Computed values

Task: estimate the SCAN result for TiWSSe$_{3}$ [No. 156].
Answer: calculated band-gap energy 0.00 eV

Q: What does r²SCAN give for ordered AlP$_{0.25}$As$_{0.5}$Sb$_{0.25}$ [No. 111]?
A: The E$_{f}$ is -0.52 eV/atom.

Q: What does Stillinger-Weber (force field) give for ordered Hg$_{0.25}$Zn$_{0.75}$Se$_{0.5}$Te$_{0.5}$ [No. 156] (-1.5% uniaxial deformation along [11-20])?
A: The average volume per atom is 26.4 A^3/atom.

Q: What does SCAN+rVV10 give for Ta5Fe [Cmmm]?
A: The DOS within ~0.2 eV of E$_{F}$ is 0.689 states/eV per atom.

Task: estimate the SOGGA result for ordered In$_{0.8}$Ga$_{0.2}$P$_{0.6}$Sb$_{0.4}$ [No. 160].
Answer: E$_{f}$ -0.04 eV/atom

Q: What does DFT-LDA give for ScMn$_{5}$ [No. 216] (remark: not the ground state)?
A: The DOS within ~0.2 eV of E$_{F}$ is 1.556 states/eV per atom and the largest local magnetic moment (spin contribution) is 0.001 μB.

Task: estimate the CAM-B3LYP result for Cd$_{3}$Be$_{2}$SeTe$_{4}$ [No. 119].
Answer: calculated band-gap energy 4.30 eV

Q: What does HSE give for magnesium orthogermanate (Mg$_{2}$GeO$_{4}$) [No. 121]?
A: The m$_{e}$* is 0.40 m_0.

Task: estimate the r²SCAN result for tetragonal SrLaNi₂N₂ [P4̄m2].
Answer: E$_{f}$ -0.82 eV/atom

Q: What does r²SCAN+rVV10 give for LiAg$_{2}$Si [No. 225]?
A: The E$_{f}$ is -0.09 eV/atom.

Q: What does HSE give for KNa$_{2}$Au$_{3}$SbP [No. 160] (-0.8% (0001) biaxial strain)?
A: The average volume per atom is 25.2 A^3/atom.

Q: What does MACE-MPA-0 (machine-learned potential) give for MgCa$_{3}$O$_{4}$ [No. 215] (using the MgCd$_{3}$O$_{4}$ cell parameters) (remark: without LO-TO splitting)?
A: The highest-frequency Γ mode without LO–TO splitting is 469 cm^-1.

Q: What does MACE-MPA-0 (machine-learned potential) give for ordered LiCaP$_{0.5}$As$_{0.5}$ [No. 187]?
A: The average volume per atom is 20.3 A^3/atom.

Q: What does r²SCAN give for CdZnTe2 [I-42d]?
A: The average volume per atom is 31.7 A^3/atom.

Q: What does DFT-LDA give for MgY$_{2}$SiN$_{4}$ [No. 121] (remark: doubtful: it includes the strain energy of another functional's geometry)?
A: The E$_{f}$ is -1.43 eV/atom.

Q: What does rVV10 give for Ti$_{2}$SnSe$_{6}$ [No. 164]?
A: The E$_{f}$ is -0.79 eV/atom.

Q: What does SevenNet-0+D3(BJ) (machine-learned potential) give for ordered Mg$_{0.25}$Zn$_{0.25}$Cd$_{0.5}$S$_{0.5}$Se$_{0.5}$ [No. 6]?
A: The bulk modulus B is 56 GPa.

Task: estimate the HSE06+D3 result for sulphur (S) [No. 63] (at 8 GPa).
Answer: longest S–neighbour distance in the first coordination sphere 1.848 Å and relative change in volume ΔV/V$_{0}$ -27.78 %

Task: estimate the GGA-PBEsol result for Ba$_{2}$CaNbO$_{6}$ [No. 12].
Answer: bulk modulus B 112 GPa

Task: estimate the r²SCAN+rVV10 result for VWSe2Te2 [P-6m2].
Answer: largest local magnetic moment (spin contribution) 1.135 μB

Task: estimate the HSE result for Cs4Cd2SeS3 [Cm].
Answer: average volume per atom 36.5 A^3/atom

Task: estimate the DFT-LDA result for B2 nickel monoaluminide.
Answer: average volume per atom 11.4 A^3/atom
Measurements on NiAl (Pm-3m) find a volume of 11.96 Å³/atom (diffraction).

Task: estimate the r²SCAN result for InAl$_{2}$P$_{2}$Sb [No. 156] (under biaxial strain of +3.6% in the (0001) plane, other dimensions fixed) (remark: doubtful: the gap is so narrow that the bands may be crossed or inverted).
Answer: calculated band-gap energy 0.06 eV

Q: What does HSE give for ordered Hg$_{0.2}$Cd$_{0.8}$Se$_{0.2}$Te$_{0.8}$ [No. 160]?
A: The calculated band-gap energy is 0.77 eV.